tetragonal Sn4BiSb5 (tin bismuth antimonide) [I4/mmm, no. 139]; r²SCAN+rVV10; imaginary part of the interband dielectric function at 3 eV 4.4; imaginary part of the interband dielectric function at 5 eV 1.6
Na2Sn(BO3)2 [R-3]; r2SCAN meta-GGA; ΔE_f -2.30 eV/atom
monoclinic bismuth titanate [C2/m, no. 12]; r²SCAN + SOC; r2SCAN band gap with spin-orbit coupling 1.91 eV; vs experiment: Bi4Ti3O12 (phase not stated): band gap = 3.1 eV
trigonal BaEuCu2Sb2 (barium europium copper antimonide) [P-3m1, no. 164]; r²SCAN+rVV10; imaginary part of the interband dielectric function at 0.5 eV 7.5; imaginary part of the interband dielectric function at 0.75 eV 7.8; imaginary part of the interband dielectric function at 1 eV 3.1; imaginary part of the interband dielectric function at 1.25 eV 1.5; imaginary part of the interband dielectric function at 1.5 eV 4.9; imaginary part of the interband dielectric function at 2 eV 21
tetragonal Pd5InTe (palladium indium telluride) [P4/mmm, no. 123]; r2SCAN meta-GGA; worst-axis resistivity scaling figure of merit ρ_0 × λ 19.8 ×10⁻¹⁶ Ω m²
rhombohedral Ba2AlNbS6 (barium aluminum niobium sulfide) [R-3m, no. 166]; r²SCAN shifted to the HSE06 gap; refractive index n (λ → ∞) 3.11; high-frequency relative permittivity 9.70; index of refraction at 589 nm 4.23; long-wavelength Δn 0.225; Δn(589 nm) 0.068; photon energy hν at the 1 per micron onset of direct absorption 1.42 eV
cubic Li5InBr8 (lithium indium bromide) [F-43m, no. 216]; r²SCAN+rVV10 shifted to the HSE06 gap; direct absorption coefficient at 589 nm 0.00 per μm; maximum theoretical PV efficiency for a 0.5-micrometer-thick absorber (direct absorption only) 4.3 %
cubic indium monotelluride [Pm-3m, no. 221]; r²SCAN+rVV10 (remark: metallic, and in good metals electrons carry most of the heat); K/G 8.31; P-wave velocity V_P 2.74 km s⁻¹; v_t 0.88 km s⁻¹; v_m 1.00 km s⁻¹; Debye temperature θ_D 98 K; minimum lattice thermal conductivity κ_min 0.27 W/m·K; vs experiment: InTe (I4/mcm): Debye temperature = 169 K (single crystal, calorimetric, T^3 term of the specific heat)